Q: What does r2SCAN give for orthorhombic IrCoTi₄ (space group #65)?
A: The mean atomic volume is 15.0 Å³/atom.

Q: What does DD-r2SCANH with spin-orbit coupling give for tetragonal barium disulfide (BaS₂) (space group #140)?
A: The excess of the smallest direct bandgap over the fundamental bandgap at the DD-r2SCANH level is 0.34 eV.

Task: estimate the r2SCAN result for rhombohedral VMgO₂ (space group #166).
Answer: energy gain of the lowest magnetic state found (collinear or noncollinear) over the trial's own order 1.3 meV per magnetic atom, frozen-geometry noncollinear (NCL) energy gain 31.4 meV per magnetic atom, angle between the closest noncollinear magnetic moments 120 deg, energy gain of noncollinear order over the lowest collinear state 1.3 meV per magnetic atom, energy gain of noncoplanar order over the lowest coplanar or collinear state 0.0 meV per magnetic atom and stabilization energy of the lowest collinear or noncollinear state relative to the ferromagnet 345 meV per magnetic atom

Task: estimate the PBEsol+DMFT at 600 K with a fixed double counting result for LiFe2Pd3Al6 (space group C2/m).
Answer: magnetic-ion share of the DMFT DOS at the gap edge where that share is smaller (0 if gapless or if a wide band sets the gap) 0.00 %

Task: estimate the PBEsol result for cubic InPd (space group #198).
Answer: ΔEf -0.54 eV atom⁻¹
As measured, InPd (Pm-3m) has a formation enthalpy of -122.8 kJ/mol (powder, 320 K, liquid-tin solution calorimetry).

Task: estimate the HSE06 result for orthorhombic CrSeI (space group #59).
Answer: computed VBM–CBM gap 0.88 eV

Task: estimate the r2SCAN result for the (010) monoclinic MgB₁₂H₉ surface (space group #8).
Answer: surface formation energy 0.71 J m⁻²

Task: estimate the r2SCAN result for AlBO3 (space group C2/m).
Answer: computed VBM–CBM gap 7.15 eV

Task: estimate the vdW-DF-cx result for orthorhombic gallium monoselenide (GaSe) (space group #45).
Answer: ΔEf -0.45 eV atom⁻¹
In the lab, GaSe (phase not stated) shows a formation enthalpy of -35 kcal/mol, or -0.759 eV/atom (298 K, combustion calorimetry).

Q: What does r2SCAN+rVV10 give for monoclinic ScBi₂LaO₆ (space group #4)?
A: The computed smallest direct band-gap energy Eg,dir is 3.01 eV.

Task: estimate the r2SCAN+U result for Mg2Pd3Ti2O12 (space group C2/m).
Answer: ρ 4.82 g/cm^3 and signed distance to the hull of all other phases (positive above) 77 meV atom⁻¹

Q: What does PBEsol give for NdNiO2 (space group P4/mmm) (remark: 4f moments left out)?
A: The maximum magnetic moment on an individual atom is 0.53 μ_B, the saturation magnetisation μ_0M_s is 0.00 T, the absolute value of the spin polarization at EF is 0.00 % and the magnetic energy difference ΔE = E_other − EFM (lowest-energy other order) is -28 meV per magnetic atom.